Computed values

NiAs-type PtSb [P63/mmc] / DFT (PBEsol) / ΔE_f: -0.41 eV per atom [observed: formation enthalpy = -105 kJ/mol (298.15 K, direct synthesis calorimetry)]
Rb2Li4Ac2BiSb3 [Cm] / hybrid DFT (HSE06) / ΔE_f: -0.91 eV per atom
C3H5N3O8 [Cmc21] / rVV10 / ΔE_f: -0.32 eV per atom
tetragonal Mg2Co2Ge [P4/mbm] / DFT (PBEsol) / ΔE_f: -0.16 eV per atom
orthorhombic V3SeS [Cmcm] / DFT-LDA (remark: doubtful: it includes the strain energy of another functional's geometry) / ΔE_f: -0.73 eV per atom
orthorhombic Ti3PtB4 [Pmmm] / PET-OMat-S (machine-learned potential) / ΔE_f: -0.98 eV per atom
orthorhombic Sc3ZnC [Cmcm] / DFT (PBEsol) / ΔE_f: -0.41 eV per atom
monoclinic Zr2Au4Ag3 [C2/m] / DFT (r2SCAN) / ΔE_f: -0.34 eV per atom
MnFeCoPd [I-4m2] / SevenNet-l3i5 (machine-learned potential) (remark: not the ground state) / ΔE_f: 0.01 eV per atom
tetragonal TaW7 [P4/mmm] / N12 / ΔE_f: -0.05 eV per atom
monoclinic TiW2TaC4 [C2/m] / RPA@r2SCAN / ΔE_f: -0.41 eV per atom
CuIn2BiSe2 [I-4m2] / hybrid DFT (HSE06) / ΔE_f: -0.34 eV per atom